crystal, space group, system, functional, result, experiment
SnS2, Fd-3m, -2.4% uniaxial strain along [001], WC, calculated electronic band gap 1.08 eV, SnS2 (P-3m1): band gap = 2.1 eV (n-type)
ZnIr2Y3, P4/mmm, -, HSE06 hybrid DFT, calculated electronic band gap 0.00 eV, -
Y2SbTe, P4/mmm, -, GGA-PBEsol, bulk elastic modulus 68 GPa, -
Hf4S3Se2Te3, P3m1, -, SCAN+rVV10, electronic density of states near the Fermi level (within about 0.4 eV) 0.351 states/eV per atom, -
Ni4PtMn, Cmmm, -, GGA-PBEsol, bulk elastic modulus 219 GPa, -
ZrHfS2Te2, Cm, biaxially strained by -1% in the (100) plane, rVV10, volume per atom 27.1 A^3/atom, -
baddeleyite-type NbNO, P21/c, -, HSE06 hybrid DFT, volume per atom 10.6 A^3/atom, volume = 10.65 Å³/atom (diffraction)
PtAu3, C2/m, +2.4% biaxial strain in the (001) plane, EAM (force field), volume per atom 17.6 A^3/atom, -
Cu2Sr4N, I4/mmm, -, GGA-PBEsol, bulk elastic modulus 34 GPa, -
Zn2PdLa, R3m, -, AM05, volume per atom 20.0 A^3/atom, -
Al3Ru2, I4/mmm, "(110) in-plane biaxial strain of -4.5%, no out-of-plane cell relaxation", AM05, electronic density of states near the Fermi level (within about 0.2 eV) 0.244 states/eV per atom; E_strained − E_unstrained 92.19 meV atom⁻¹; mean in-plane stress σ∥ (positive = tensile) -27.48 GPa, -
GaIn2N3, P-3m1, "+1.5% strain along [0001], no Poisson relaxation", HSE06 hybrid DFT, calculated electronic band gap 1.35 eV, -
AlGaAsSb, P3m1, biaxially strained by -1.2% in the (0001) plane, r2SCAN meta-GGA, perpendicular strain ε⊥ along the (0001) normal 0.484 %, -
Al5As4Sb, R3m, -, HSE06 hybrid DFT, volume per atom 24.2 A^3/atom, -
Ta3GaC2, P63/mmc, -, vdW-DF-cx, electronic density of states near the Fermi level (within about 0.4 eV) 0.223 states/eV per atom, -
2H delafossite AlAgO2, -, -, r²SCAN+D3(BJ), volume per atom 10.9 A^3/atom, volume = 11.09 Å³/atom (diffraction)
In4N2S2Se, C2/m, -, r2SCAN meta-GGA, volume per atom 20.1 A^3/atom, -
In4NAs3, Pmm2, -, rMS-RPBEl, electronic density of states near the Fermi level (within about 0.4 eV) 0.063 states/eV per atom, -
InK2CsCl4, P2/m, -, r2SCAN meta-GGA, ΔEf -1.89 eV per atom, -
HgK2SiSe4, I-42m, -2.4% uniaxial deformation along [001], M11, calculated minimum direct band gap 7.356 eV, -
BaZnGa2Al, I-4m2, -2% uniaxial strain along [001], HSE06 hybrid DFT, calculated electronic band gap 0.00 eV, -
CuZnPtHf, I-4m2, -, DFT-LDA, electronic density of states near the Fermi level (within about 0.2 eV) 0.467 states/eV per atom; avg. Fermi velocity vF 4.528 10⁵ m/s, -
Ti2HgCl4, C2/m, at 2 GPa, HSE06+D3(BJ), calculated minimum direct band gap 0.879 eV, -
B19 RhMo, -, -, PET-OMAD-S (machine-learned potential), volume per atom 14.2 A^3/atom, -